Calculated properties

In the lab, Sn2P2S6 (Pc) shows a density of 3.56 g/cm³. r2SCAN+rVV10 predicts that tin hexathiohypodiphosphate in R-3 has a density of 3.39 g/cm³, an energy above competing phases of 65 meV/atom and a cohesive energy of 3.61 eV/atom. DFT-r2SCAN predicts that BaCr3O6 in C2/m has a density of 4.71 g/cm³, an energy above competing phases of 14 meV/atom, a cohesive energy of 5.50 eV/atom and a states at Fermi level of 0.15 per eV per atom. r2SCAN+D4 gives Bi4I in C2/m a volume of 37.8 Å³ per atom. In the lab, BaTeO3 (P21/m) shows an optical gap of 3.8 eV (from a Tauc plot for direct transitions, at an unstated temperature, by diffuse reflectance, on a powder). DFT-HSE06 predicts that barium tellurite in P2_1/m has a computed band gap of 3.89 eV. r2SCAN+rVV10 gives Ba3SrB8O16 in P2/c a volume of 13.3 Å³ per atom. DFT-PBE predicts that Hf2Cr3Fe in R-3m has a volume of 14.6 Å³ per atom. PET-OMAD gives Co2Nb4O13 in C2/m a rise of pressure for each kelvin at fixed volume and 300 K by a learned potential of 0.62 MPa/K. DFT-r2SCAN gives Pb2SnF6 in Cm a computed least direct gap of 3.92 eV. r2SCAN+rVV10 gives Hg2IBr3 in P2_1 a shear modulus of 6 GPa and a Young's modulus of 14 GPa. DFT-r2SCAN predicts that Na2Fe3O6 in C2/m has a formation energy of -1.65 eV per atom. r2SCAN+U gives CoMnO3(OH) in P21 a formation energy of -1.43 eV per atom. As measured, YbF2 (Fm-3m) has a formation enthalpy of -1184 kJ/mol, or -4.09 eV/atom (298 K). DFT-PBE gives fluorite-type ytterbium difluoride a formation energy of -3.65 eV per atom. DFT-PBE gives CsMn2AsS in Cmcm a net magnetic moment of 0.00 μB per atom. When BiPO4 (P21/m) is measured, the volume is 13.44 Å³/atom (diffraction). DFT-PBE gives BiPO4 in I41/a a volume of 12.2 Å³ per atom. DFT-r2SCAN gives Na3YO3 in Pm-3m a volume of 14.3 Å³ per atom. DFT-r2SCAN gives Ta2Ni3P in P63/mmc a largest atomic moment of 0.56 μB, a magnetisation of 0.41 T, a size of the spin polarisation at Fermi level of 17 % and a lead of parallel spins over the best other order of 25 meV per magnetic atom. Experimentally, VMnFeAl (F-43m) has a saturation moment per atom of 0.21 μB (quaternary Heusler with Fe/Mn disorder, 3 K, isothermal magnetization). DFT-r2SCAN gives VMnFeAl in F-43m a net magnetic moment of 1.02 μB per atom. DFT-PBE predicts that Hf4ReCu3 in I4_1/amd has a formation energy of -0.20 eV per atom. DFT-PBE gives NdMo2SiC in Cmcm a volume of 16.9 Å³ per atom. Experiment gives FeCo (phase not stated) a saturation moment per atom of 2.4 μB (293 K). DFT-r2SCAN predicts that FeCo in Fd-3m has a net magnetic moment of 2.34 μB per atom. r2SCAN+U gives Rb3Mn2Pd2F12 in Pmm2 a net magnetic moment of 0.00 μB per atom. r2SCAN+U gives MnFeIn2O6 in Pc a largest atomic moment of 3.95 μB, a magnetisation of 0.41 T and a lead of parallel spins over the best other order of -61 meV per magnetic atom. DFT-r2SCAN gives PrBiTe in P4/nmm a density of 8.20 g/cm³, an energy above competing phases of -73 meV/atom and a states at Fermi level of 0.10 per eV per atom. DFT-r2SCAN gives KCd4Bi3 in R-3m (no spin) a density of 6.99 g/cm³, a cohesive energy of 1.66 eV/atom and a states at Fermi level of 0.106 per eV per atom. In the lab, K2PtI6 (Fm-3m) shows a density of 4.963 g/cm³ (298 K). r2SCAN+rVV10 gives K2PtI6 in Fm-3m a density of 5.03 g/cm³, an energy above competing phases of 19 meV/atom and a cohesive energy of 2.71 eV/atom. r2SCAN+rVV10 predicts that ScGeSe3 in R-3 has a formation energy of -1.11 eV per atom. r2SCAN+U gives MnTaO3F in Pc a volume of 12.2 Å³ per atom. a study of an altermagnet's splitting in HSE06 (with r2SCAN's k-mesh correction) predicts that LiCuMnS2 in Fdd2 has a mean altermagnetic splitting in HSE06 of 0.077 eV. PBE0 gives KSc(SO4)2 in C2/m a volume of 15.4 Å³ per atom. DFT-r2SCAN gives Lu2MgGa2 in P4/mbm a density of 7.88 g/cm³, an energy above competing phases of 3 meV/atom, a cohesive energy of 3.79 eV/atom and a states at Fermi level of 0.49 per eV per atom. r2SCAN+U predicts that BeMnCl4 in I-42m has a formation energy of -1.57 eV per atom. DFT-PBE predicts that DyPdAl in P-62m (remark: 4f moments left out) has a net magnetic moment of 0.00 μB per atom.